Calculated properties

ZnTe, doped with 10^18.3 cm⁻³ P, grown at 1000 °C with anion share 0.4; our DFT code (r2SCAN); log10 of the hole concentration in cm⁻³: 18.53; acceptor energy level: 0.0447 eV; thermodynamic supersaturation: -0.932 eV
NaSbAsF7 (space group P1); a fit to the RPA's screening (on r2SCAN's bands); screening wavenumber: 1.30 Å⁻¹
ATS-type SiO2 at 330 K and 3 bar, Cl2 alone; our DFT code (PBE-D4); isosteric heat of adsorption: 31.8 kJ/mol; diffusion barrier: 2.63 RT; log10 of the Henry coefficient in mmol g⁻¹ bar⁻¹: 1.51
BaFeO3 (space group P-3m1); r2SCAN+U; V/N: 14.1 Å³ per atom; vs experiment: BaFeO3 (R3m): volume = 13.08 Å³/atom (293 K, diffraction)
MgAu8 (space group C2/m); r²SCAN; mass per unit volume: 16.89 g cm⁻³; formation energy with respect to competing phases: 22 meV per atom; E_coh: 3.40 eV per atom; D(E_F): 0.28 per eV per atom
SrScSn (space group I4/mmm); r²SCAN; V/N: 31.3 Å³ per atom
CaPbCl6 (space group P312); HSE06; computed E_g (direct): 2.73 eV
layer of wurtzite-phase AlGaN2 10 micrometres thick containing 2 × 10¹⁵ dopants per cubic centimetre; VASP (PBE); breakdown voltage (BV): 2570 V; log10 tunnel current at BV: -6.68 A/cm²; electron drift velocity v_n at electrical breakdown: 1.06 10⁷ cm/s; minimum hole energy for impact ionisation: 4.01 eV
Zn-doped GaAs (10^17.6 cm⁻³) grown at 500 °C with an anion share of 0.5; HSE (33% exact exchange) with charged-cell correction; acceptor energy level: 0.0236 eV
0.12% Zr-doped Cu with 130 nm grains and Σ5(310) GBs; PBE activation and segregation energies in a Korhonen-type stress, solute and void model; base-10 logarithm of the lifetime in hours: 6.39
ZrSnS4 (space group P2/m), (001) surface; HSE06, with the vacuum from r2SCAN+rVV10; ionization potential from the HSE06 hybrid functional: 6.92 eV; E_vac − E_CBM (HSE06, most stable face): 6.33 eV
NaInS2 (space group R-3m); r²SCAN; mass per unit volume: 4.01 g cm⁻³; formation energy with respect to competing phases: -72 meV per atom; E_coh: 3.45 eV per atom
Ba2InO3Cl (space group P4/nmm); r2SCAN+rVV10; V/N: 19.0 Å³ per atom
γ-disodium molybdate; an optimally tuned hybrid (PBE-based); tuned SR EXX fraction: 28.1 %; position variance ⟨r²⟩ − ⟨r⟩² of the tuning Wannier function: 3.11 Å²
−1%-strained Al20Ga28N48 containing Sn as an impurity; HSE (32% exact exchange); ΔE_mix (unstrained binary reference): 26 meV per cation
LiAgF6 (space group P-31c); r2SCAN+rVV10; total magnetic moment per atom: 0.00 μB/atom